Calculated properties

CaAuAs (F-43m) by LDA → cell volume per atom 22 Å³ per atom
ordered Nb0.75Ta0.25N (#187) by PET-OMat-S (machine-learned potential) → bulk modulus K 331 GPa
cubic CdTe, (110) in-plane biaxial strain of -1.5%, no out-of-plane cell relaxation by PBE → me* 0.07 m_e; vs expt.: unstrained CdTe (F-43m): electron mass = 0.11 m_e (density-of-states)
epsilon-ZrH2, under 16 GPa by r²SCAN → density of states within about 0.2 eV of the Fermi energy 0.156 states/eV per atom, average electron speed at the Fermi level 5.333 10⁵ m/s, Drude ħω_p (rms average over x, y and z) 4.096 eV, ħω_p,ab 4.072 eV, ħω_p,c 4.145 eV, product of resistivity and electron mean free path, averaged over directions 18.88 10⁻¹⁶ Ω m²
zinc-blende GaP (F-43m) by PBE+D3(BJ) → me* 0.32 m_e; vs expt.: electron mass = 0.25 m_e (n-type, cyclotron mass, B along [100], pulsed-field cyclotron resonance)
rock-salt ScS (Fm-3m) by r²SCAN → density of states within about 0.2 eV of the Fermi energy 0.515 states/eV per atom, average electron speed at the Fermi level 7.505 10⁵ m/s, Drude ħω_p (rms average over x, y and z) 6.707 eV, product of resistivity and electron mean free path, averaged over directions 8.659 10⁻¹⁶ Ω m²
AuPd2AgSn2 intermetallic (#164) by PBEsol → ΔEf -0.3 eV per atom
iridium tin sulfide (Ir3Sn2S2) (#166) by PBEsol (remark: without LO-TO splitting) → highest-frequency Γ mode without LO–TO splitting 440 cm^-1
CdZn2S2Se (#119) by LDA → calculated band gap Eg 1.3 eV
wurtzite GaN (P63mc), -2% biaxial strain in the (0001) plane by SCAN → cell volume per atom 11 Å³ per atom; vs expt.: unstrained GaN (P63mc): volume = 11.52 Å³/atom (diffraction)
potassium tantalum oxide (KTaO3) (#221), ε_biax = -3.6% in the (001) plane by CHGNet 0.3.0 (machine-learned potential) → ΔE vs. the undeformed cell 51.51 meV atom⁻¹, average in-plane stress (σxx + σyy)/2 (tensile > 0) -19.11 GPa
YNi2B2C (#139) by PBEsol → unit-cell parameter a 3.503 angstrom, c 10.32 angstrom, mass per unit volume 6.292 g/cc, average nearest-neighbour interatomic distance 1.846 angstrom; vs expt.: a = 3.53, c = 10.57 Å (body-centered tetragonal, single crystal, x-ray diffraction)